Calculated properties

B2 ScAg (Pm-3m); r2SCAN0; cell volume per atom 20.0 Å³ per atom; vs lab value: volume = 19.86 Å³/atom (diffraction)
Lu7CsS11 (Cmce); r2SCAN0; cell volume per atom 25.4 Å³ per atom; vs lab value: volume = 25.13 Å³/atom (293 K, diffraction)
monoclinic KClO3 (P21/m); PET-MAD (a learned potential that was trained on r2SCAN), at its own relaxed structure and not DFT's; cell volume per atom 17.1 Å³ per atom; vs lab value: volume = 17.05 Å³/atom (diffraction)
bertrandite (Be4Si2O9H2); optB86b-vdW; cell volume per atom 8.9 Å³ per atom; vs lab value: volume = 8.94 Å³/atom (diffraction)
half-Heusler SnPdHf; rev-vdW-DF2; cell volume per atom 21.0 Å³ per atom; vs lab value: volume = 20.83 Å³/atom (diffraction)
rock-salt SrSe (Fm-3m); vdW-DF2; cell volume per atom 32.9 Å³ per atom; vs lab value: volume = 30.23 Å³/atom (diffraction)
α-calcium metal; revPBE; cell volume per atom 43.9 Å³ per atom; vs lab value: volume = 43.34 Å³/atom (diffraction)
chalcopyrite copper aluminum selenide; revPBE+D3; cell volume per atom 21.0 Å³ per atom; vs lab value: volume = 21.54 Å³/atom (diffraction)
Ni3V2O8 (Cmce); PBE; cell volume per atom 10.8 Å³ per atom; vs lab value: volume = 10.65 Å³/atom (diffraction)
TlCuSe2 (I-42d); PBE; cell volume per atom 26.7 Å³ per atom; vs lab value: volume = 24.81 Å³/atom (diffraction)
AgTi2 (I4/mmm); r2SCAN+rVV10; cell volume per atom 16.9 Å³ per atom
Magnéli phase V5O9 (P-1); optB86b-vdW; cell volume per atom 10.0 Å³ per atom; vs lab value: volume = 10.09 Å³/atom (diffraction)
MgCs2Ge3Se8 (P2_12_12_1); r2SCAN; cell volume per atom 32.7 Å³ per atom; vs lab value: volume = 30.95 Å³/atom (293 K, diffraction)
NaClO3 (sodium chlorate) (P2_13); optB88-vdW; cell volume per atom 14.0 Å³ per atom; vs lab value: volume = 14.18 Å³/atom (diffraction)
beta-cadmium tellurite; revPBE; cell volume per atom 16.8 Å³ per atom; vs lab value: volume = 14.95 Å³/atom (293 K, diffraction)
Mg2Si (dimagnesium silicide) (Fm-3m); revPBE; cell volume per atom 21.9 Å³ per atom; vs lab value: volume = 21.22 Å³/atom (diffraction)
matlockite-type barium chlorofluoride (P4/nmm); PBEsol, at 300 K with vibrations, on the crystal relaxed again in that; cell volume per atom 23.0 Å³ per atom; vs lab value: volume = 23.25 Å³/atom (diffraction)
NiLuC2 (Amm2); LAK; cell volume per atom 11.8 Å³ per atom
CuSO4·5H2O (P-1); AM05; cell volume per atom 9.0 Å³ per atom; vs lab value: volume = 8.55 Å³/atom (295 K, diffraction)
A-type dipraseodymium trioxide (P-3m1); r2SCANh; cell volume per atom 15.9 Å³ per atom; vs lab value: Pr2O3 (P321): volume = 15.40 Å³/atom (diffraction)
monoclinic ZrO2 (P21/c); HSEsol; cell volume per atom 11.5 Å³ per atom; vs lab value: volume = 11.74 Å³/atom (diffraction)
Ga2Y (P6/mmm); r2SCAN; cell volume per atom 20.8 Å³ per atom; vs lab value: volume = 21.05 Å³/atom (diffraction)
NbN (niobium(III) nitride) (Fm-3m); RPBE; cell volume per atom 10.9 Å³ per atom; vs lab value: volume = 10.47 Å³/atom (diffraction)
tetradymite-type Sb2Te2Se (R-3m); B3LYP (remark: it relaxed far from the starting structure); cell volume per atom 50.6 Å³ per atom; vs lab value: volume = 30.32 Å³/atom (302 K, diffraction)
bixbyite-type dithulium trisulfide; revTPSS; cell volume per atom 24.4 Å³ per atom; vs lab value: volume = 24.35 Å³/atom (diffraction)
hematite (diiron trioxide); RPBE; cell volume per atom 10.4 Å³ per atom; vs lab value: volume = 10.04 Å³/atom (diffraction)
rock salt lanthanum mononitride (Fm-3m); PBEsol; cell volume per atom 18.1 Å³ per atom; vs lab value: volume = 18.50 Å³/atom (diffraction)
olivine-type Mg2GeSe4; revTPSS; cell volume per atom 24.1 Å³ per atom
K2O2 (dipotassium peroxide) (Cmce); r2SCAN0; cell volume per atom 18.5 Å³ per atom; vs lab value: volume = 19.10 Å³/atom (diffraction)
orthorhombic potassium tetrathioantimonate; B3LYP; cell volume per atom 31.8 Å³ per atom; vs lab value: volume = 29.12 Å³/atom (diffraction)
La3Si2 (P4/mbm); r2SCAN; cell volume per atom 28.3 Å³ per atom
chalcopyrite copper aluminium disulphide; r2SCAN; cell volume per atom 18.4 Å³ per atom; vs lab value: volume = 18.38 Å³/atom (diffraction)